| Formula | Space group | System | Functional | Remark | Result | experiment |
|---|---|---|---|---|---|---|
| trigonal tin nitride | #159 | - | PET-MAD-S 1.6 (machine-learned potential) | - | C44 44.06 GPa | - |
| tetragonal BiSrBaCl | #123 | - | PBEsol | - | C44 9.29 GPa; isotropic Poisson ratio (VRH) 0.266; longitudinal wave velocity of the polycrystalline aggregate 3.069 km/s; isotropic aggregate V<sub>S</sub> 1.734 km/s; elastic Debye temperature θ<sub>D</sub> 172.9 K | - |
| hexagonal VAlN<sub>2</sub>H | #187 | - | PET-OMat-S (machine-learned potential) | - | C44 37.18 GPa | - |
| cubic nickel(II) sulfide | #225 | - | PBEsol | - | C44 30.49 GPa; isotropic Poisson ratio (VRH) 0.347; longitudinal wave velocity of the polycrystalline aggregate 6.195 km/s; isotropic aggregate V<sub>S</sub> 2.997 km/s; elastic Debye temperature θ<sub>D</sub> 431.0 K | NiS (P63/mmc): Debye temperature 373 K (calorimetric, low-temperature heat capacity) |
| tetragonal BiPb | #123 | on the lattice of NaBi | SevenNet-0 (machine-learned potential) | - | C44 10.55 GPa; isotropic Poisson ratio (VRH) 0.455; longitudinal wave velocity of the polycrystalline aggregate 2.564 km/s; isotropic aggregate V<sub>S</sub> 0.736 km/s; elastic Debye temperature θ<sub>D</sub> 81.22 K | - |
| hexagonal Nb<sub>2</sub>TaHfN<sub>4</sub> | #187 | P-6m2 order with 20% unlike pairs | PET-OMat-S (machine-learned potential) | - | C44 150.2 GPa; maximum zone-centre vibrational frequency of the computational cell 654.4 1/cm; ΔE relative to the P-6m2 ordered structure (40% unlike pairs) -4.329 meV per atom | - |
| trigonal SnSi<sub>5</sub> | #156 | - | PBE | - | C44 46.33 GPa; isotropic Poisson ratio (VRH) 0.216; Vickers hardness (empirical model) 7.857 GPa; longitudinal wave velocity of the polycrystalline aggregate 6.755 km/s; isotropic aggregate V<sub>S</sub> 4.066 km/s; elastic Debye temperature θ<sub>D</sub> 472.2 K | - |
| tetrataenite (NiFe) | - | - | PET-OMat-S (machine-learned potential) | - | C44 121.8 GPa; isotropic Poisson ratio (VRH) 0.287; longitudinal wave velocity of the polycrystalline aggregate 5.787 km/s; isotropic aggregate V<sub>S</sub> 3.161 km/s; elastic Debye temperature θ<sub>D</sub> 469.2 K | NiFe (alloy, Fm-3m): Debye temperature 419 K (from elastic constants, from low-temperature single-crystal elastic constants) |
| B2 AgCd | - | - | optB88-vdW | - | C44 42.44 GPa; isotropic Poisson ratio (VRH) 0.408 | - |
| trigonal MoWN<sub>2</sub> | #156 | - | PET-OMat-S (machine-learned potential) | - | C44 208.7 GPa; isotropic Poisson ratio (VRH) 0.265; longitudinal wave velocity of the polycrystalline aggregate 7.157 km/s; isotropic aggregate V<sub>S</sub> 4.048 km/s; elastic Debye temperature θ<sub>D</sub> 618.2 K | - |
| rhombohedral Al<sub>3</sub>Ga<sub>2</sub>Sb<sub>2</sub>As<sub>3</sub> | #160 | - | PET-MAD-S 1.6 (machine-learned potential) | - | C44 31.81 GPa | - |
| cubic Li<sub>3</sub>Ge | #225 | - | PBEsol | - | C44 46.12 GPa; isotropic Poisson ratio (VRH) 0.205 | - |
| cubic titanium | #225 | - | PBEsol | - | C44 59.45 GPa; isotropic Poisson ratio (VRH) 0.352; longitudinal wave velocity of the polycrystalline aggregate 5.865 km/s; isotropic aggregate V<sub>S</sub> 2.803 km/s; elastic Debye temperature θ<sub>D</sub> 367.7 K | Ti (P63/mmc): Poisson's ratio 0.32 (298 K), longitudinal speed of sound 6100 m/s (typical value), transverse speed of sound 3125 m/s (298 K); Ti (phase not stated): Debye temperature 420 K (mostly from low-temperature calorimetry) |
| cubic rhenium | #225 | - | PBE | - | C44 211.9 GPa; isotropic Poisson ratio (VRH) 0.292; longitudinal wave velocity of the polycrystalline aggregate 5.440 km/s; isotropic aggregate V<sub>S</sub> 2.947 km/s; elastic Debye temperature θ<sub>D</sub> 397.2 K | Re (P63/mmc): Poisson's ratio 0.3, Debye temperature 430 K (compiled low-temperature limit); Re (hcp, P63/mmc): longitudinal speed of sound 5360 m/s (293 K), transverse speed of sound 2930 m/s |
| SnGeS2 | P4/mmm | - | PBE | doubtful | C44 24.91 GPa; isotropic Poisson ratio (VRH) 0.237; longitudinal wave velocity of the polycrystalline aggregate 4.809 km/s; isotropic aggregate V<sub>S</sub> 2.823 km/s; elastic Debye temperature θ<sub>D</sub> 328.0 K | - |
| trigonal In<sub>4</sub>PAs<sub>2</sub>Sb | #156 | - | PBEsol | - | C44 20.18 GPa; isotropic Poisson ratio (VRH) 0.306; Vickers hardness (empirical model) 3.595 GPa; longitudinal wave velocity of the polycrystalline aggregate 3.949 km/s; isotropic aggregate V<sub>S</sub> 2.089 km/s; elastic Debye temperature θ<sub>D</sub> 226.3 K | - |